Simulation summary

formula & space group & system & theory & remark & result & experiment \\
\hline
TbFeO3 & #62 & DFT+U geometry obtained with the r2SCAN functional & HSE06 & on the structure from r²SCAN+U & high-frequency dielectric constant ε∞ 5.00 & electronic permittivity 4.81 (orthorhombic perovskite, single crystal, along c, 300 K, infrared reflectivity fit) \\
Mg2Si & #225 & - & HSE06 & - & shear modulus of a randomly oriented polycrystal 49.9 GPa; isotropic modulus of elasticity E 116 GPa; effective isotropic Poisson ratio 0.165; C11 126 GPa; C12 23.7 GPa; C13 23.7 GPa & shear modulus 47.6 GPa (Voigt average from measured stiffnesses), Young's modulus 120 GPa (antifluorite), Poisson's ratio 0.18, C11 121 GPa, C12 22 GPa \\
inverse spinel CuFe2O4 & #74 & - & PBE0 & - & net magnetic moment μ 0.14 μB per atom & CuFe2O4 (spinel): saturation moment per atom 0.186 μB \\
delta-CsPbI3 & #62 & - & r2SCANh & - & a-axis length 10.642 Å; unit-cell edge length b 4.838 Å; lattice parameter c 18.010 Å & a = 10.434, b = 4.79, c = 17.761 Å (293 K, diffraction, on the paper's own axes) \\
spinel CdSc2S4 & - & r2SCAN-optimized structure & an optimally tuned hybrid with spin-orbit coupling & - & calculated minimum vertical gap between the valence and conduction bands 2.41 eV & optical gap 2.3 eV (spinel, optical absorption) \\
FeOCl & #59 & r2SCAN+U+rVV10 relaxed structure & CAM-B3LYP & - & calculated minimum vertical gap between the valence and conduction bands 5.90 eV & - \\
B1 LaSe & - & - & PBE+D3 & - & volume 27.5 Å³ per atom & volume 27.82 Å³/atom (diffraction) \\
FeSiO3 & #61 & - & revPBE & - & spin moment at the Fe site 3.27 μB & - \\
Tl3CuNb2Se12 & P21/c & - & r2SCAN0 & - & calculated minimum vertical gap between the valence and conduction bands 2.61 eV & - \\
2-MnP4 & P-1 & - & rev-vdW-DF2 & - & net magnetic moment μ 0.00 μB per atom & - \\
zincblende MgS & - & - & r²SCAN & - & calculated band gap 4.14 eV & - \\
double perovskite Sr2YTaO6 & - & - & LDA & - & static εr 25.8 & Sr(Y0.5Ta0.5)O3 (alloy, perovskite): static permittivity 28 (ceramic, microwave frequency) \\
CoCr2O4 spinel & - & - & r²SCAN & - & a-axis length 8.314 Å & a = 8.335 Å (spinel) \\
perovskite KCoF3 & #221 & - & PBEsol, harmonic, on the crystal relaxed again in that & - & maximum phonon frequency at Γ with the non-analytical term correction 495 cm^-1 & - \\
monazite NdPO4 & - & - & revPBE+D3 & of the electrons alone, at long wavelengths & optical index n 1.87; birefringence 0.0772 & refractive index 1.795 (monazite, at 589 nm, middle principal value, natural mineral) \\
CdCr2S4 thiospinel & - & - & r²SCAN & - & ΔEf -1.01 eV per atom & - \\